First-principles data

PET-OMAD-S (machine-learned potential) gives GaAl2PAs2 in P3m1 a mean phonon thermal conductivity κ_ph at a temperature of 300 K of 28.42 W m⁻¹ K⁻¹, a κ_lat ⊥ c at room temperature of 32.11 W m⁻¹ K⁻¹, a lattice thermal conductivity in the c direction at room temperature of 21.05 W m⁻¹ K⁻¹ and a κ_l,avg (300 K, no isotope scattering) of 28.69 W m⁻¹ K⁻¹. PET-OMAD-S+D3(BJ) (machine-learned potential) gives B1 barium monosulfide a mean phonon thermal conductivity κ_ph at a temperature of 300 K of 6.730 W m⁻¹ K⁻¹ and a κ_l,avg (300 K, no isotope scattering) of 6.768 W m⁻¹ K⁻¹. PET-OMat-S+D3(BJ) (machine-learned potential) gives ordered ZnS₀.₅Se₀.₅ in Pmc2₁, no. 26 a mean phonon thermal conductivity κ_ph at a temperature of 300 K of 14.79 W m⁻¹ K⁻¹ and a κ_l,avg (300 K, no isotope scattering) of 15.41 W m⁻¹ K⁻¹. PET-MAD-S 1.6 (machine-learned potential) gives GaAlB3N5 in R3m (at 10 GPa) a mean phonon thermal conductivity κ_ph at a temperature of 300 K of 76.48 W m⁻¹ K⁻¹, a κ_lat ⊥ c at room temperature of 98.40 W m⁻¹ K⁻¹ and a κ_l,avg (300 K, no isotope scattering) of 82.73 W m⁻¹ K⁻¹. DFT (r2SCAN) gives LiPSr in P4/nmm, no. 129 a mean phonon thermal conductivity κ_ph at a temperature of 300 K of 3.736 W m⁻¹ K⁻¹, a κ_lat ⊥ c at room temperature of 4.098 W m⁻¹ K⁻¹, a lattice thermal conductivity in the c direction at room temperature of 3.010 W m⁻¹ K⁻¹ and a κ_l,avg (300 K, no isotope scattering) of 3.780 W m⁻¹ K⁻¹. Measurements on Ta2O5 (phase not stated) find a thermal conductivity of 0.12 W/(m K) (cross-plane, 0.5-2.0 um sputtered film on silicon). DFT (r2SCAN) gives Ta2O5 in Pmmn (-3% biaxial strain in the (001) plane) (remark: doubtful) a mean phonon thermal conductivity κ_ph at a temperature of 300 K of 5.635 W m⁻¹ K⁻¹ and a κ_l,avg (300 K, no isotope scattering) of 5.640 W m⁻¹ K⁻¹. PET-OMat-S (machine-learned potential) predicts that ScAuGe in F-43m has a mean phonon thermal conductivity κ_ph at a temperature of 300 K of 11.38 W m⁻¹ K⁻¹ and a κ_l,avg (300 K, no isotope scattering) of 11.44 W m⁻¹ K⁻¹. PET-OMat-S+D3(BJ) (machine-learned potential) predicts that Al₂GaN₃ in Immm, no. 71 (under 4 GPa) has a mean phonon thermal conductivity κ_ph at a temperature of 300 K of 30.11 W m⁻¹ K⁻¹ and a κ_l,avg (300 K, no isotope scattering) of 30.37 W m⁻¹ K⁻¹. DFT (r2SCAN) gives CaNaSb in F4̄3m, no. 216 a mean phonon thermal conductivity κ_ph at a temperature of 300 K of 5.106 W m⁻¹ K⁻¹ and a κ_l,avg (300 K, no isotope scattering) of 5.146 W m⁻¹ K⁻¹. PET-MAD-S 1.6 (machine-learned potential) gives ScInCu2O4 in P-3m1 (1 + 1 superlattice) a mean phonon thermal conductivity κ_ph at a temperature of 300 K of 17.50 W m⁻¹ K⁻¹, a κ_lat ⊥ c at room temperature of 16.39 W m⁻¹ K⁻¹, a lattice thermal conductivity in the c direction at room temperature of 19.72 W m⁻¹ K⁻¹ and a κ_l,avg (300 K, no isotope scattering) of 17.88 W m⁻¹ K⁻¹. PET-MAD-S 1.6 (machine-learned potential) gives AlAs₄Ga₂In in P3m1, no. 156 a mean phonon thermal conductivity κ_ph at a temperature of 300 K of 20.89 W m⁻¹ K⁻¹, a κ_lat ⊥ c at room temperature of 24.24 W m⁻¹ K⁻¹, a lattice thermal conductivity in the c direction at room temperature of 14.19 W m⁻¹ K⁻¹ and a κ_l,avg (300 K, no isotope scattering) of 21.12 W m⁻¹ K⁻¹. PET-OMAD-S+D3(BJ) (machine-learned potential) gives AlB₂N₂P in I4̄m2, no. 119 (ε_[110] = -1.5%, uniaxial) a mean phonon thermal conductivity κ_ph at a temperature of 300 K of 67.59 W m⁻¹ K⁻¹, a κ_lat ⊥ c at room temperature of 73.42 W m⁻¹ K⁻¹, a lattice thermal conductivity in the c direction at room temperature of 55.92 W m⁻¹ K⁻¹ and a κ_l,avg (300 K, no isotope scattering) of 69.35 W m⁻¹ K⁻¹. PET-MAD-S 1.6 (machine-learned potential) gives 2H-Si₀.₅Ge₀.₅ a mean phonon thermal conductivity κ_ph at a temperature of 300 K of 139.4 W m⁻¹ K⁻¹, a κ_lat ⊥ c at room temperature of 141.3 W m⁻¹ K⁻¹, a lattice thermal conductivity in the c direction at room temperature of 135.7 W m⁻¹ K⁻¹ and a κ_l,avg (300 K, no isotope scattering) of 201.0 W m⁻¹ K⁻¹. Experimentally, InBi (P4/nmm) has a thermal conductivity of 0.011 W/(cm K). DFT (r2SCAN) gives InBi in F-43m a mean phonon thermal conductivity κ_ph at a temperature of 300 K of 8.396 W m⁻¹ K⁻¹ and a κ_l,avg (300 K, no isotope scattering) of 8.401 W m⁻¹ K⁻¹. In experiments on unstrained ZnTe (F-43m), the thermal conductivity is 18 W/(m K) (300 K). In experiments on unstrained ZnTe (cubic, F-43m), the thermal conductivity is 0.18 W/(cm K) (300 K). PET-OMat-S (machine-learned potential) gives wurtzite ZnTe in P63mc (+0.75% uniaxial strain along [11-20]) a mean phonon thermal conductivity κ_ph at a temperature of 300 K of 12.76 W m⁻¹ K⁻¹, a κ_lat ⊥ c at room temperature of 12.50 W m⁻¹ K⁻¹, a lattice thermal conductivity in the c direction at room temperature of 13.27 W m⁻¹ K⁻¹ and a κ_l,avg (300 K, no isotope scattering) of 13.14 W m⁻¹ K⁻¹. PET-OMat-S (machine-learned potential) gives Zn2SiO4 in I-42d a mean phonon thermal conductivity κ_ph at a temperature of 300 K of 9.441 W m⁻¹ K⁻¹, a κ_lat ⊥ c at room temperature of 9.310 W m⁻¹ K⁻¹, a lattice thermal conductivity in the c direction at room temperature of 9.704 W m⁻¹ K⁻¹ and a κ_l,avg (300 K, no isotope scattering) of 9.676 W m⁻¹ K⁻¹.